DFT results

[DFT (r2SCAN)] NiAs-type chromium monoantimonide: volume per atom = 21 Å³ per atom; vs lab value: volume 19.88 Å³/atom (diffraction)
[DFT (r2SCAN)] NaRuO₃ in Fd3̄m: volume per atom = 13 Å³ per atom